How well do first-principles methods describe Cs3Re3S4I4 (Fm-3m)?

Volume
- calculated, r2SCAN+rVV10: 35.18 Å³/atom
- experiment: 35.50 Å³/atom (diffraction)